{"compound": "monoclinic Ga5AlP6", "space_group": "Cm", "system": "biaxially strained by +4.5% in the (001) plane", "method": "DFT-PBEsol", "calculated VBM–CBM gap [eV]": 0.82}
{"compound": "SnMoTe4", "space_group": "P-6m2", "method": "rev-vdW-DF2", "cell volume per atom [Å^3/atom]": 28.0}
{"compound": "rhombohedral Sn2CSi2", "space_group": "R3m", "method": "SevenNet-0 (machine-learned potential)", "bulk modulus [GPa]": 57}
{"compound": "cubic CdSe", "space_group": "F-43m", "method": "DFT (LDA)", "cell volume per atom [Å^3/atom]": 27.2, "experimental value": "CdSe (P63mc): volume 28.05 Å³/atom (diffraction)"}